LiZrIrSi (F-43m); DFT (PBEsol); reciprocal of the direction-averaged inverse hole effective mass 0.676 m0; polycrystalline shear modulus in the Voigt-Reuss-Hill approximation 80.27 GPa; Young's modulus (Voigt–Reuss–Hill average) 208.2 GPa; C11 243.6 GPa; C12 134.3 GPa
CuFeS2 (P-4m2); DFT-LDA (remark: doubtful); mean atomic volume 15.5 Å3/atom [expt.: volume 18.03 Å³/atom (diffraction)]
LiAg2Cl3 (Cmcm); MN15-L; onset energy of strong light absorption (abs. coeff. 10/μm) 4.382 eV; 589 nm reflectivity 10.98 %; index of refraction at 589 nm 1.991; imaginary part of the refractive index at 589 nm 0.000; index of refraction at 193 nm 2.013; imaginary part of the refractive index at 193 nm 0.639
BaAg2Ge3 (P6/mmm), on the lattice of BaAg2Sn3; v2-sregTM; average DOS within approximately ±0.2 eV of the Fermi level 0.459 states/eV per atom
Hf4ZrS5Se5 (P3m1); r2SCAN+D3(BJ); electron effective mass 0.69 m0
ZrTiFe2Ir2Si2 (P-4m2); DFT (PBEsol); mean atomic volume 13.3 Å3/atom
TiZrCN (P4mm); optB86b-vdW; calculated band gap 0.00 eV
Co9Cu5 (Amm2); MEAM (force field) (remark: without LO-TO splitting); highest Γ-point phonon frequency 263 cm⁻¹
Sc4SbS3 (Pmm2); r2SCAN meta-GGA; bulk elastic modulus 89 GPa
Fe2B (I4/mcm), +2.4% biaxial strain in the (001) plane, other dimensions held; DFT (PBEsol); ⟨dNN⟩ 2.140 Å; distance from boron to the closest atom in its first coordination shell 2.079 Å; longest B bond length in the first coordination shell 2.171 Å
antiperovskite FeCo3N; DFT (PBEsol); bulk elastic modulus 252 GPa
Hf2NbSnS8 (P2/m), -1% uniaxial strain along [001]; rVV10; average DOS within approximately ±0.4 eV of the Fermi level 0.280 states/eV per atom; E_strain 0.798 meV/atom; uniaxial stress σ (positive in tension) -1.067 GPa